Calculated properties

When an isolated sheet of WVSSe3 (on the lattice of WMoSSe3) is calculated with RPBE+SOC (remark: doubtful), the work function is 5.13 eV.

When lithium copper oxide (LiCuO2) (P3m1) is calculated with PBEsol, the density of states within about 0.2 eV of the Fermi level is 1.103 states/eV per atom and the mean Fermi velocity is 1.259 10⁵ m/s.

We ran PET-MAD-S 1.6 (machine-learned potential) on Hf3Ru3As2P (P-6) (+1.5% biaxial strain in the (11-20) plane) and found that its energy relative to the unstrained cell is 7.161 meV/atom and its mean in-plane stress, positive in tension is 4.752 GPa.

When an isolated sheet of magnesium iodide (-0.8% uniaxial strain in its plane, at right angles to a shortest lattice vector) is calculated with PBEsol, the ionization energy is 6.33 eV.

When barium potassium sulfide (BaK2S2) (P-3m1) is calculated with GW (G0W0@PBEsol), the theoretical band gap is 4.23 eV.

We ran PBE on ordered W0.25Mo0.75Se0.75Te1.25 (P3m1) and found that its hole mass (harmonic mean over directions) is 1.039 m_e.

When β-silver bismuth selenide (+2.4% biaxial strain in the (11-20) plane) is calculated with PBE, the lattice constant c is 20.34 Å, the density is 7.610 g/cm³, the mean distance to the nearest neighbour is 2.909 Å, the shortest distance from Bi to its first shell of neighbours is 2.994 Å, the longest distance from Bi to its first shell of neighbours is 3.011 Å and the strain normal to the (11-20) plane is -2.217 %. When unstrained AgBiSe2 (P-3m1) is measured, the density is 7.95 g/cm³ (300 K, X-ray density). When unstrained AgBiSe2 (R-3m) is measured, a = 4.165, c = 19.793 Å (diffraction).

When ordered Ga0.5Al0.5N (P3m1) is calculated with PBEsol, the volume is 10.9 Å³/atom.

We ran PBE+D3(BJ) on B2NP (Cm) and found that its shortest distance from N to its first shell of neighbours is 1.510 Å and its longest distance from N to its first shell of neighbours is 1.540 Å.

We ran HSE06@PBE on cesium bromide (Fm-3m) (on the lattice of CsI) and found that its theoretical band gap is 5.14 eV. In experiments on unstrained CsBr (Pm-3m), the band gap is 7.5 eV (mean value).

When Hf2SnSiO8 (I-4m2) is calculated with MACE-MPA-0 (machine-learned potential) (remark: without LO-TO splitting), the highest zone-center phonon frequency is 918 cm-1.

When GaAlSb2 (P3m1) is calculated with PBEsol, the density is 4.878 g/cm³, the mean distance to the nearest neighbour is 2.656 Å, the lattice constant a is 4.330 Å, the lattice constant c is 7.133 Å and the mean distance from the Sb site to its 4 nearest neighbours is 2.659 Å.

We ran PBEsol on tetragonal BTO (P4mm) (remark: doubtful) and found that its hole mass (harmonic mean over directions) is 1.226 m_e.

When an isolated sheet of WSSe is calculated with LDA, the lowest optical phonon at the zone centre (negative if imaginary) is 204.7 cm⁻¹.

We ran PBEsol on indium gallium aluminum nitride (In3GaAl2N6) (Cm) (-1.2% biaxial strain in the (001) plane) and found that its hole mass (harmonic mean over directions) is 0.372 m_e, its energy relative to the unstrained cell is 3.287 meV/atom and its mean in-plane stress, positive in tension is -3.343 GPa.

When lutetia (R-3c) is calculated with TPSS (remark: doubtful: the result may have an error that comes from the set-up or the analysis), the mean electron effective mass is 0.38 m_e.

We ran PET-OMat-S (machine-learned potential) on ruthenium molybdenum silicide (Ru2MoSi6) (Immm) and found that its lowest optical phonon at the zone centre (negative if imaginary) is 100.8 cm⁻¹.

We ran r2SCAN on CsCuH2O2 (C2) (remark: doubtful) and found that its hole mass (harmonic mean over directions) is 4.852 m_e.

We ran PBEsol on γ-Cu3Sn and found that its density of states within about 0.2 eV of the Fermi level is 0.211 states/eV per atom and its mean Fermi velocity is 12.42 10⁵ m/s.

We ran SevenNet-l3i5+D3(BJ) (machine-learned potential) on Zr6TiGeO16 (C2) (-3.6% biaxial strain in the (001) plane, other dimensions held) and found that its energy relative to the unstrained cell is 41.13 meV/atom and its mean in-plane stress, positive in tension is -17.62 GPa.

When the Fe-Co-Ni compound Fe5Co3Ni2 (Cmmm) (-1% biaxial strain in the (001) plane) is calculated with PBE, the density of states within about 0.2 eV of the Fermi level is 0.947 states/eV per atom, the spin polarisation near the Fermi level is -56.97 % and the largest spin moment on one atom is 2.682 μB.

We ran PBEsol on the Fe-Co-Ni compound Fe2CoNi2 (I4mm) and found that its volume is 10.7 Å³/atom.

We ran PBE on tungsten iridium oxide (WIrO4) (Pmmm) (+1% uniaxial strain along [100]) and found that its volume is 11.4 Å³/atom.

We ran PBEsol on Zn2TiSnO6 (R3) (+1.5% uniaxial strain along [0001]) and found that its mean electron effective mass is 1.27 m_e.